Task: estimate the PBEsol result for IrNb3 (Pm-3n).
Answer: cell volume per atom 16.7 Å³ per atom
When it is measured, the volume is 16.89 Å³/atom (diffraction).

Q: What does r2SCAN give for α-Ti (biaxially strained by -2.4% in the (0001) plane)?
A: The cell volume per atom is 16.8 Å³ per atom.
In experiments on unstrained Ti (P63/mmc), the volume is 17.64 Å³/atom (diffraction).

Task: estimate the SevenNet-l3i5+D3(BJ) (machine-learned potential) result for tetragonal TiPbO3 (P4mm) (biaxially strained by -2% in the (001) plane).
Answer: cell volume per atom 13.4 Å³ per atom
In experiments on unstrained TiPbO3 (P4mm), the volume is 12.66 Å³/atom (90 K, diffraction).

Q: What does r2SCAN give for C15 Ni2Ca (Fd-3m)?
A: The cell volume per atom is 15.0 Å³ per atom.

Task: estimate the PBE result for GaIn2As3 (I-4m2).
Answer: cell volume per atom 27.7 Å³ per atom

Task: estimate the LDA result for Ga3PSb2 (Imm2).
Answer: cell volume per atom 24.9 Å³ per atom

Q: What does LDA give for AlInN2 (R3m)?
A: The cell volume per atom is 12.7 Å³ per atom.

Q: What does PBEsol give for MoB (I41/amd)?
A: The cell volume per atom is 10.2 Å³ per atom.
In the lab, it shows a volume of 10.23 Å³/atom (diffraction).

Q: What does LDA give for CsCl-type CdLu (Pm-3m)?
A: The cell volume per atom is 22.4 Å³ per atom.

Task: estimate the PET-OMAD-S (machine-learned potential) result for alpha-Sc.
Answer: cell volume per atom 23.6 Å³ per atom
In the lab, Sc (P63/mmc) shows a volume of 24.81 Å³/atom (diffraction).

Q: What does PBEsol give for hexagonal close-packed Re (P = 2 GPa)?
A: The cell volume per atom is 14.5 Å³ per atom.
Measurements on Re (P63/mmc) at ambient pressure find a volume of 14.71 Å³/atom (diffraction).

Q: What does PBEsol give for Rb2BrF (P4/mmm)?
A: The cell volume per atom is 33.3 Å³ per atom.

Q: What does PBE give for MgGeN2 (R3m) (biaxially strained by +1.5% in the (0001) plane)?
A: The cell volume per atom is 12.7 Å³ per atom.

Q: What does PET-MAD-S 1.6 (machine-learned potential) give for Al4P3As (P-4m2)?
A: The cell volume per atom is 21.1 Å³ per atom.

Task: estimate the LDA result for B3Sb2As (Imm2).
Answer: cell volume per atom 16.0 Å³ per atom

Q: What does PBEsol give for AuCu3-type Sn3La?
A: The cell volume per atom is 26.6 Å³ per atom.
As measured, it has a volume of 27.34 Å³/atom (diffraction).